LDA gives N3NbZr2 (#187) (remark: doubtful: it includes the strain energy of another functional's geometry) a heat of formation of -1.69 eV per atom.
r²SCAN gives AgCa (#63) a heat of formation of -0.31 eV per atom. Measurements on it find a formation enthalpy of -56 kJ/mol (alpha-TlI type, solution calorimetry).
r²SCAN predicts that HfO4Si (#46) has a heat of formation of -3.24 eV per atom. Measurements on HfO4Si (I41/amd) find a formation enthalpy of -2050 kJ/mol (powder, 298 K, drop solution calorimetry).
PBE gives Co4Hf4Sc7 (#225) a heat of formation of -0.12 eV per atom.
PBE+D3(BJ) gives As2GaIn2N (#119) a heat of formation of -0.03 eV per atom.
LDA predicts that Mg3Zn2S3Se2 (R3m) (remark: doubtful: it includes the strain energy of another functional's geometry) has a heat of formation of -1.19 eV per atom.
MACE-MPA-0 (machine-learned potential) gives O2PbZn (#99) a heat of formation of -1.19 eV per atom.
PET-MAD-S 1.6 (machine-learned potential) gives SnPb5C4Ge2 (P3m1) a heat of formation of 1.04 eV per atom.
MACE-MPA-0 (machine-learned potential) predicts that alpha-NaFeO2-type InNaO2 (#166) has a heat of formation of -1.78 eV per atom.
LDA predicts that MgCd2Mn3Te6 (P4/mmm) (remark: doubtful: it includes the strain energy of another functional's geometry) has a heat of formation of -0.03 eV per atom.
PBE gives MoSe9W2 (#65) (remark: doubtful: it includes the strain energy of another functional's geometry) a heat of formation of 0.14 eV per atom.
PBEsol gives AlAsBSb (#160) a heat of formation of 0.06 eV per atom.
LDA gives O6SnSr2Ti (#87) a heat of formation of -3.25 eV per atom.
TPSS gives Ba3NbO9SnZr (#38) (remark: doubtful: it includes the strain energy of another functional's geometry) a heat of formation of -2.81 eV per atom.
PET-OMAD-S (machine-learned potential) predicts that Ti5Mo2C3N4 (Imm2) has a heat of formation of -1.22 eV per atom.
WC predicts that AlAuSn2 (#164) has a heat of formation of -0.09 eV per atom.
r²SCAN predicts that N3TaVW (#38) has a heat of formation of -0.97 eV per atom.
r²SCAN predicts that Ru3W (#166) has a heat of formation of 0.41 eV per atom.
PW91 gives AlGaSb3Tl (#44) a heat of formation of -0.07 eV per atom.
PBE predicts that ordered ScAl0.5Ga0.5O3 (#146) has a heat of formation of -2.92 eV per atom.
r²SCAN predicts that Ag3PbP7 (P21/m) has a heat of formation of -0.06 eV per atom.
PBEsol predicts that Zn2Cd2SSeTe2 (Pmm2) (remark: doubtful: it includes the strain energy of another functional's geometry) has a heat of formation of -0.48 eV per atom.
PBEsol gives a sheet of Sb2Te2S (remark: doubtful: it includes the strain energy of another functional's geometry) a heat of formation of -0.15 eV per atom.
r²SCAN predicts that Ag5AlY2 (#166) (remark: doubtful: it includes the strain energy of another functional's geometry) has a heat of formation of -0.28 eV per atom.